First-principles data

PET-OMat-S (machine-learned potential) run on Ba₂HfTe₄ (I4/mmm) finished: shear modulus (VRH average) = 15.36 GPa, Young's modulus (Voigt–Reuss–Hill average) = 40.34 GPa, elastic stiffness constant C11 = 70.37 GPa, elastic stiffness constant C12 = 14.74 GPa, elastic stiffness constant C13 = 21.75 GPa, elastic stiffness constant C33 = 66.88 GPa
PBEsol run on Li₂HSCl (Imma) finished: cell volume per atom = 19 Å3/atom
PET-OMat-S (machine-learned potential) run on PtCu₄ (R3̄m) (remark: without LO-TO splitting) finished: top zone-centre optical mode = 246 cm-1
LDA run on SrPbSe₂ (R3̄m) finished: electron effective mass = 0.20 m_e
SevenNet-l3i5 (machine-learned potential) run on Cd₄ZnO₅ (R3̄m) finished: elastic stiffness constant C44 = 42.81 GPa, isotropic Poisson ratio (VRH) = 0.371, polycrystalline longitudinal sound velocity = 4.913 km/s, speed of sound (shear waves, polycrystal) = 2.224 km/s, elastic Debye temperature θD = 317.9 K
PBEsol run on Na4MgAu (I422), +3% biaxial strain in the (110) plane, other dimensions held finished: average nearest-neighbor distance = 3.112 Å, shortest center-to-vertex distance in the Mg coordination polyhedron = 2.779 Å, largest Mg–ligand distance in the first coordination shell = 2.779 Å
LDA run on SnGeSe₂, ultrathin sheet (remark: doubtful) finished: conduction band minimum below the vacuum level = 3.5 eV
r2SCAN run on Pb₃ZrTi₂O₉ (Pmm2) finished: formation energy = -2.6 eV per atom
PBEsol run on thallium monofluoride (TlF) (Pm3̄m) finished: lattice parameter along the a axis = 3.326 Å, calculated density = 10.08 g/cc, average nearest-neighbor distance = 2.881 Å; vs experiment: TlF (Pbcm): density = 8.23 g/cm³ (277 K)
CHGNet 0.3.0 (machine-learned potential) run on Sr2VMnO6 (P4/mmm) finished: cell volume per atom = 12 Å3/atom
PBE+U run on Rb₄NiFe₂O₆ (C2/m) finished: cell volume per atom = 19 Å3/atom
PBE run on sodium ferrite (NaFeO₂) (C2/m), +1% equibiaxial strain in (100) finished: largest Na–ligand distance in the first coordination shell = 2.428 Å, perpendicular strain ε⊥ along the (100) normal = -0.692 %
r2SCAN+rVV10 run on WMo₃SeTe₇ (P3m1), (0001)-plane biaxial strain: +1.5%, cell clamped out of plane finished: average nearest-neighbor distance = 2.702 Å, shortest center-to-vertex distance in the Te coordination polyhedron = 2.724 Å, largest Te–ligand distance in the first coordination shell = 2.735 Å
PBE run on plumbous oxide (PbO), ultrathin sheet, +1% equibiaxial in-plane strain (remark: without LO-TO splitting) finished: top zone-centre optical mode = 451 cm-1
MEAM (force field) run on MnFe3Ni12 (P4/mmm) finished: bulk modulus B = 183 GPa
PBEsol run on rock salt titanium(III) nitride (Fm3̄m) finished: cell volume per atom = 9 Å3/atom; vs experiment: volume = 9.49 Å³/atom (diffraction)
HSE06@PBE run on Al2S3 (R-3c), -3% biaxial strain in the (0001) plane finished: computed Eg (direct) = 3.364 eV; vs experiment: unstrained Al2S3 (α, P61): band gap = 4.1 eV (300 K)
LDA run on h-boron nitride finished: electron effective mass = 0.51 m_e
PBEsol run on SnTiMoSe6 (Cm), on the lattice of SnTiMoS6 (remark: doubtful) finished: mean density of states in a window of roughly ±0.2 eV centred on EF = 0.434 states/eV per atom
PET-OMat-S+D3(BJ) (machine-learned potential) run on Hf₂SSe₃ (P3m1), uniaxial [112̄0] strain of +2.4% finished: strain energy per atom = 4.783 meV atom⁻¹, uniaxial stress (tension positive) = 2.631 GPa
SevenNet-0 (machine-learned potential) run on CaPbS₂ (R3̄m) finished: lowest zone-centre optic mode frequency (negative when imaginary) = 59.50 cm-1
PET-OMat-S (machine-learned potential) run on Sr₃Zr₃In₂N₂ (P4̄m2), +1.2% equibiaxial strain in (001) finished: strain energy per atom = 2.657 meV atom⁻¹, half-trace of the in-plane stress tensor (compression negative) = 1.518 GPa
PBE run on PdNiGaAg (Cm) finished: calculated density = 9.621 g/cc, average nearest-neighbor distance = 2.635 Å, lattice parameter along the a axis = 8.932 Å, lattice constant b = 2.860 Å, c = 4.726 Å, lattice parameter β (conventional cell) = 101.5 °
PBE run on BaMnF4 (Cmc21) finished: calculated density = 4.494 g/cc, average nearest-neighbor distance = 2.197 Å, lattice parameter along the a axis = 4.262 Å, lattice constant b = 15.39 Å, c = 6.044 Å, average distance from the Mn site to its 6 nearest neighbors = 2.139 Å; vs experiment: density = 4.59 g/cm³, a = 4.22 Å (on the paper's own axes)